First-principles data

compound	space group	case	experimental value	theory	mean atomic volume [A^3/atom]
Sr2HfTiO6	P21	-	-	DFT (r2SCAN)	12.9
alpha-SnS	Pnma	-	volume = 24.31 Å³/atom (diffraction)	DFT-PBE	25.6
LiGaSi2O6	Cc	-	LiGaSi2O6 (P21/c): volume = 10.08 Å³/atom (273 K, diffraction)	DFT (r2SCAN)	18.2
beta-Pd2As	-	-	Pd2As (Cmc21): volume = 14.98 Å³/atom (diffraction)	DFT (r2SCAN)	15.6
Dy3Pt8Sb4	P-43m	-	-	DFT-PBE	20.0
WCCl	Pmmn	-	-	r2SCAN+rVV10	16.7
AsF3	P213	-	-	r2SCAN+D4	18.5
Tb4Nb2O11	P1	-	-	DFT-PBE	13.7
Ba2Cr3CoAs4	C2/m	-	-	DFT (r2SCAN)	24.0
SrLaCuPtO6	R3	-	-	DFT (r2SCAN)	12.2
MnCr2N2	I4/mmm	-	-	DFT (r2SCAN)	10.2
RbY2Cl7	C2/m	spin-restricted	-	DFT (r2SCAN)	28.5
NaAlS2	I-42d	-	-	HSEsol	22.2
NaBiV2O6	I4mm	-	-	DFT-PBEsol	12.5
TiMnSb2	P-3m1	-	-	DFT (r2SCAN)	21.8
Na3Mn3BiP2	Pmmn	-	-	r2SCAN+rVV10	20.7
La2Ni2I	C2/m	-	-	DFT (r2SCAN)	26.5
NaFe2O3	Pc	-	NaFe2O3 (P-3m1): volume = 10.42 Å³/atom (diffraction)	r2SCAN+U	10.6
Sr2FeGaO5	Ima2	-	-	r2SCAN+U	13.5
LuMo3B8	P6/mmm	-	-	DFT (r2SCAN)	9.2
demicheleite-(Cl) (BiSCl)	Pnma	-	volume = 25.79 Å³/atom (diffraction)	r2SCAN+D3	25.8
SbNH3Cl5	P1	-	-	optB86b-vdW	20.0
CsPb3(B3O6)(SO4)2	P3m1	-	-	r2SCAN+rVV10	15.3
full-Heusler Fe2NbAl	Fm-3m	-	-	DFT-PBE	12.9
Br2O3	P1	-	-	r2SCAN+rVV10	20.4
Zr3MnN	Cmcm	no spin	-	r2SCAN+rVV10	16.0
Na2Cu4S3	C2/m	-	volume = 16.50 Å³/atom (diffraction)	hybrid DFT (HSE06)	16.8
Rb2MoO4	C2/m	-	volume = 20.24 Å³/atom (diffraction)	DFT-PBE	21.4
Ca2VN3	Cmc21	-	Ca2VN3 (C2/c): volume = 14.09 Å³/atom (293 K, diffraction)	DFT-PBE	15.3
Mg3AsP	P-3m1	-	-	DFT (r2SCAN)	20.3
MnP	P213	spin-restricted	MnP (Pnma): volume = 12.34 Å³/atom (diffraction)	DFT-PBE	11.3
K3FeF5	C2/c	-	-	r2SCAN+U	15.7